Simulation summary

| compound | symmetry | system | lab value | functional | computed E_g (direct) [eV] |
|---|---|---|---|---|---|
| Sn3SSe5 | P3m1 | +1% biaxial strain in the (0001) plane | unstrained Sn3SSe5 (alloy, P-3m1): optical gap 1.41 eV (300 K, piezoreflectance) | HSE06@PBE | 1.330 |
| Y₃AlO₆ | Cm | ε_biax = -1.2% in the (001) plane | - | HSE06@PBE | 5.711 |
| Al₂GeO₅ | Pnma | - | - | HSE06 | 5.766 |
| Nb₂SnO₆ | P-3m1 | at a pressure of 4 GPa | - | PBEsol | 1.110 |
| hexagonal BN | - | uniaxial [11-20] strain of -1% | BN (hexagonal (layered), P63/mmc): smallest direct gap 6.42 eV (film, 300 K, photocurrent excitation spectroscopy) | LDA (VWN) | 3.446 |
| tetragonal WO3 | P4/ncc | - | WO3 (P21/c): smallest direct gap 3.5 eV (direct optical gap, photoelectrochemical) | PBE | 0.780 |
| rock-salt MgO | - | ε_biax = -2.4% in the (111) plane | unstrained MgO (rock-salt, Fm-3m): band gap 8.0 eV (approximate value) | HSE06@PBE | 6.569 |
| ScAl3O6 | R3 | +3.6% uniaxial strain along [0001] | - | GW (G0W0@PBE) | 8.225 |
| t-ZrO₂ | - | uniaxial [100] strain of +2%, laterally clamped | ZrO2 (tetragonal, P42/nmc): smallest direct gap 5.87 eV (film, nanostructure, 5 nm layers in Al2O3 nanolaminate, Al2O3 absorption subtracted, optical transmission and reflection) | PBEsol | 3.923 |
| zinc-blende GaAs | F-43m | - | band gap 1.42 eV (zincblende, 297 K, earlier measurement quoted from literature) | vdW-DF-C09 | 0.240 |
| Cd₂ZnS₂Se | P3m1 | +2.25% biaxial strain parallel to (0001), zero out-of-plane strain | - | GLLB-SC | 1.647 |
| akimotoite (MgSiO3) | R-3 | +1.5% biaxial strain in the (0001) plane | unstrained MgSiO3 (enstatite, Pbca): band gap 8.8 eV (300 K, normal-incidence specular reflectance) | HSE06@PBE | 7.735 |
| ordered GeS₀.₅Se₀.₅ | - | 2D form, uniaxial strain of +1% parallel to the shortest primitive vector | - | LDA | 1.037 |
| InS | - | sheet, -0.5% biaxial strain in its plane | - | PBE | 2.129 |
| LuInTa2O8 | P2 | - | - | HSE06@PBE | 5.636 |
| MgHgZnS₃ | P3m1 | ε_biax = -2.4% in the (0001) plane | - | GW (G0W0@PBE) | 1.583 |
| SrPbPI | - | 2D form | - | PBEsol | 1.171 |
| ordered PbTe₀.₅S₀.₅ | R-3m | - | - | revPBE | 0.611 |
| Ga4Te2SeS | Pm | - | - | SCAN | 0.830 |
| cubic BaSnO₃ | Pm-3m | ε_biax = +3% in the (111) plane | unstrained BaSnO3 (cubic perovskite, Pm-3m): smallest direct gap 3.57 eV (single crystal, 300 K, STEM-EELS) | SCAN | 1.218 |
| anatase TiO₂ | I4₁/amd | ε_biax = +1% in the (001) plane | unstrained TiO2 (anatase, I41/amd): smallest direct gap 3.98 eV (experiment quoted from earlier work) | B3LYP | 4.193 |
| AgLiSb2F12 | R-3m | - | - | PBE | 1.527 |
| LuBiAl₂O₆ | P4/mmm | - | - | HSE06 | 4.303 |
| TaOCl₃ | P4₂/mnm | at a pressure of 1.5 GPa | - | HSEsol | 4.289 |
| ordered GaTe₀.₁₂₅Se₀.₈₇₅ | P3m1 | ε_biax = -2.4% in the (0001) plane | - | HSE06@PBE | 1.244 |
| Al2TeSe | R3m | - | - | PBE+D3(BJ) | 1.271 |
| tetragonal BaO₂ | - | shear strain of +3.6% between the [001] and [100] directions | - | PBEsol+D3(BJ) | 2.112 |
| Na₂ZnBr₄ | Pnma | ε_biax = -1.5% in the (001) plane | - | PBEsol | 3.722 |
| Li₂TaNbO₆ | R-3 | - | - | PBE | 2.947 |
| K₂TaNbO₆ | R3m | ε_biax = -4.5% in the (11-20) plane | - | PBEsol | 2.134 |
| Ga2NbSbO8 | Cm | - | - | PBE0 | 5.324 |
| ZrPdSn | F-43m | +0.75% biaxial strain in the (111) plane | - | HSE06 | 1.376 |